Simulation summary

Q: What does LDA give for cubic La3ScS [Pm-3m, #221]?
A: The Hill shear modulus is 26.74 GPa, the Hill-averaged Young's modulus is 68.98 GPa, the elastic modulus C11 is 126.7 GPa, the elastic modulus C12 is 18.70 GPa, the elastic modulus C44 is 16.01 GPa and the Poisson's ratio (Hill) is 0.290.

Task: estimate the r2SCAN+D3(BJ)-ATM result for trigonal RbCdInBr6 [P312, #149] (keeping the RbCdInCl6 lattice).
Answer: lowest optical phonon frequency at Γ (imaginary shown as negative) 24.39 1/cm, relative permittivity ε_r (electronic contribution, averaged over directions) 3.377, direction-averaged n(0) 1.838 and birefringence Δn (n_e − n_o) -0.099

Task: estimate the LDA result for trigonal Ta2Si3C5 [P3m1, #156] (uniaxial strain ε = -2.25% along [0001]).
Answer: D(E) averaged from about 0.2 eV below to about 0.2 eV above E_F 0.283 states/eV per atom

Task: estimate the mBEEF result for rhombohedral ordered Ga0.5Al0.5N [R-3m, #166] (P = 4.5 GPa).
Answer: volume 8.6 Å³ per atom

Q: What does HSE06 give for InGaS2 [C2/c]?
A: The computed bandgap energy is 0.86 eV.

Task: estimate the MACE-MPA-0 (machine-learned potential) result for Cd3ZnSe3Te [Cm].
Answer: Hill shear modulus 15.30 GPa, Hill-averaged Young's modulus 40.81 GPa, Poisson's ratio (Hill) 0.334, polycrystalline longitudinal sound velocity 3.401 km s⁻¹, isotropic aggregate V_S 1.699 km s⁻¹ and elastic Debye temperature θ_D 182.6 K

Task: estimate the r²SCAN result for cubic Zr3MnO [Pm-3m, #221] (uniaxial strain ε = -3% along [110]).
Answer: D(E) averaged from about 0.2 eV below to about 0.2 eV above E_F 0.706 states/eV per atom, spin polarization near the Fermi level -30.40 %, largest on-site spin moment 4.082 μB, strain energy per atom 7.514 meV per atom and uniaxial stress σ (positive in tension) -4.593 GPa

Task: estimate the PET-OMAD-S (machine-learned potential) result for orthorhombic YSc2InN4 [Cmmm, #65].
Answer: bulk modulus B_0 185 GPa

Q: What does PBE0 give for α-V2O5 [Pmmn] (-1% biaxial strain in the (001) plane)?
A: The computed minimum direct energy gap is 4.591 eV.
Measurements on unstrained V2O5 (Pmmn) find a smallest direct gap of 2.3 eV (powder, diffuse reflectance).

Q: What does PET-OMat-S (machine-learned potential) give for Cu3AsSe2S2 [Cmm2]?
A: The heat of formation is -0.17 eV/atom.

Q: What does PET-OMat-S (machine-learned potential) give for tetragonal RuRhPt2Al4 [P4mm, #99]?
A: The elastic modulus C44 is 89.75 GPa and the Poisson's ratio (Hill) is 0.315.

Q: What does PBEsol give for Ba2MgB2S6 [C2/m]?
A: The Hill shear modulus is 16.83 GPa, the Hill-averaged Young's modulus is 44.92 GPa, the Poisson's ratio (Hill) is 0.335, the polycrystalline longitudinal sound velocity is 4.370 km s⁻¹, the isotropic aggregate V_S is 2.177 km s⁻¹ and the elastic Debye temperature θ_D is 260.3 K.

Task: estimate the WC result for tetragonal perovskite SRO [I4/mcm, #140] (+1% (110) biaxial strain, out-of-plane dimension fixed).
Answer: D(E) averaged from about 0.2 eV below to about 0.2 eV above E_F 0.515 states/eV per atom, spin polarization near the Fermi level -16.57 % and largest on-site spin moment 1.089 μB
Experimentally, unstrained SrRuO3 (Pnma) has an ordered moment of 1.4 μB (for Ru, neutron powder diffraction).

Q: What does PBEsol+SOC give for tetragonal Cs2MoOCl5 [I4mm, #107]?
A: The largest on-site spin moment is 0.804 μB and the maximum absolute local orbital moment is 0.034 μB.

Task: estimate the SG4 result for tetragonal CsCuC2 [P4/mmm, #123].
Answer: lowest optical phonon frequency at Γ (imaginary shown as negative) 24.53 1/cm, relative permittivity ε_r (electronic contribution, averaged over directions) 3.657 and direction-averaged n(0) 1.912

Q: What does optB86b-vdW give for tetragonal La2Mn2O3Te2 [I4/mmm, #139] (keeping the La2Mn2O3Se2 lattice)?
A: The D(E) averaged from about 0.2 eV below to about 0.2 eV above E_F is 0.148 states/eV per atom and the largest on-site spin moment is 3.917 μB.

Task: estimate the PBEsol result for In3AlN4 [P-43m].
Answer: computed bandgap energy 0.47 eV

Task: estimate the PBEsol result for trigonal GaAl2NP2 [P3m1, #156].
Answer: lowest optical phonon frequency at Γ (imaginary shown as negative) 79.82 1/cm

Task: estimate the PBEsol result for tetragonal Nb7Au [P4/mmm, #123] (P = 16 GPa) (remark: without LO-TO splitting).
Answer: highest optical phonon frequency at Γ 273 1/cm

Q: What does HSE06 give for ScCo4Au [F-43m] (remark: doubtful)?
A: The D(E) averaged from about 0.2 eV below to about 0.2 eV above E_F is 0.394 states/eV per atom.

Q: What does r²SCAN give for LaRh2Si2N [I4/mmm] (+4.5% biaxial strain in the (100) plane)?
A: The volume is 16.5 Å³ per atom.

Q: What does SCAN give for cubic CaPdAg4 [F-43m, #216] (biaxial ε_∥ = -1%, (111) plane)?
A: The D(E) averaged from about 0.2 eV below to about 0.2 eV above E_F is 0.259 states/eV per atom.

Task: estimate the PET-OMat-S (machine-learned potential) result for tetragonal TiMoRu3Ir3 [P4mm, #99].
Answer: volume 14.5 Å³ per atom

Task: estimate the PBEsol result for tetragonal In2S2Te [I41md, #109] (remark: doubtful).
Answer: directionally averaged hole effective mass (harmonic mean) 2.186 m₀